When W substituting for vanadium (W_{V}) in D022 VPd3 [I4/mmm] (W doping level: 20%) is calculated with DFT-PBEsol, the cell length a is 3.819 Å, the lattice constant c is 7.753 Å, the ⟨dNN⟩ (dopant site, 12-fold coordination) is 2.717 Å and the atomic volume change ΔΩ/Ω0 is 0.889 %. When a neutral N-site vacancy (V_{N}) (site 1 of 8) in GeSi2N4 [Pm] (28-atom supercell, elemental reference states) is calculated with PET-OMat-S+D3(BJ) (machine-learned potential), the defect formation enthalpy ΔHf is 3.9 eV. When Sr2TiRuO6 [P4/mmm] is calculated with DFT-r2SCAN, the magnetization M is 0.2 μB per atom. When the (100) face of KC [Immm] (thickness t = 7.0 Å) is calculated with DFT-PBEsol, the E_vac − E_VBM is 3.9 eV. When the (10-11) face of Al2S3 [R-3c] (thickness t = 7.5 Å) is calculated with r2SCAN+D4, the E_vac − E_CBM is 4.0 eV. We ran PBE+D3(BJ) on ordered In0.5Ga0.5Se [Cm] and found that its formation energy is -0.5 eV per atom. We ran WC on a 2D sheet of Zr2Sn2S4Te3Se and found that its near-Fermi-level density of states (DOS, window half-width ≈ 0.4 eV) is 0.292 states/eV per atom. We ran PBE+D3(BJ) on a 2D sheet of ZrTe2 [P-3m1] (3 ML) and found that its cleaving energy is 0.6 J/m². When a neutral Te-on-W antisite defect (Te_{W}) (site 2 of 3) in ordered WSe1.5Te0.5 [Cm] (24-atom supercell, elemental reference states) is calculated with MACE-MPA-0 (machine-learned potential) (remark: doubtful: it includes the strain energy of another functional's geometry), the defect formation enthalpy ΔHf is 3.3 eV. When the (10-10) surface of Hg3Zn2CdS3Se3 [P31m] (18.5 Å film) is calculated with DFT (LDA), the E_vac − E_VBM is 5.6 eV. When Bi substituting for Ta (Bi_{Ta}) in TiTaCN [R3m] (on 1 of 7 sublattice sites) is calculated with rev-vdW-DF2, the near-Fermi-level density of states (DOS, window half-width ≈ 0.4 eV) is 0.317 states/eV per atom. When BaSO3 [P2_1/m] is calculated with DFT-PBEsol, the total (electronic + ionic) dielectric constant is 9. When Ga substituting for Zn (Ga_{Zn}) in ordered ZnSe0.25S0.75 [P-43m] (on 1 of 16 sublattice sites) is calculated with r2SCAN+D3(BJ), the total spin magnetic moment of the cell is 0.926 Bohr magnetons and the largest on-site spin moment is 0.202 Bohr magnetons. We ran PBE0@PBE on the (100) surface of SnSi2Ge3 [I-4m2] (6.1 Å film, hydrogen-capped) and found that its theoretical bandgap is 2.4 eV. We ran vdW-DF2 on the (11-20) face of CdMnTe2 [R3m] (thickness t = 6.9 Å) (remark: not the ground state) and found that its largest on-site spin moment is 4.680 Bohr magnetons. When LaBC [I4mm] is calculated with BLYP, the near-Fermi-level density of states (DOS, window half-width ≈ 0.4 eV) is 0.416 states/eV per atom. When a neutral As-on-In antisite defect (As_{In}) (next to 4 N) in In3N2As [P6_3mc] (36-atom supercell, elemental reference states) is calculated with PBE+D4 (remark: doubtful: it includes the strain energy of another functional's geometry), the defect formation enthalpy ΔHf is 2.2 eV. When a neutral Bi-on-Sb antisite defect (Bi_{Sb}) in a sheet of SnBiSbTe4 (calculated in a cell of 28 atoms) is calculated with PBE+D3(BJ), the theoretical largest energy gap near the Fermi level is 0.704 eV and the theoretical HOMO-LUMO gap is 0.704 eV. We ran HSE06@PBE on the (110) surface of BN [F-43m] (7.7 Å film) and found that its theoretical minimum vertical band gap is 4.647 eV. Experimentally, BN (hexagonal (h-BN), P63/mmc) has a smallest direct gap of 6.4 eV (film, 300 K, photocurrent spectroscopy). When the (101) surface of CuO [P42/mmc] (5.0 Å film) is calculated with DFT (LDA), the work function φ is 5.9 eV. In experiments on CuO (tenorite, C2/c), the work function is 5.3 eV. When a neutral Ga vacancy in InGaAl2O6 [R3] (40-atom cell, from the pure elements) is calculated with DFT-PBE, the defect formation enthalpy ΔHf is 8.2 eV. We ran DFT-PBE on Sc2InAlN4 [C2/m] and found that its polycrystalline shear wave velocity is 4.683 km s⁻¹ and its ΘD (elastic) is 692.1 K. When Ga4AlP4Sb [Cm] is calculated with DFT-PBEsol, the formation energy is -0.3 eV per atom. When TiSnSi2O8 [Pm] is calculated with DFT-r2SCAN (remark: doubtful: it includes the strain energy of another functional's geometry), the energy of mixing ΔE_mix (reference states: SnSiO4 and TiSiO4, both in space group Pmn21) is 7.547 meV atom⁻¹.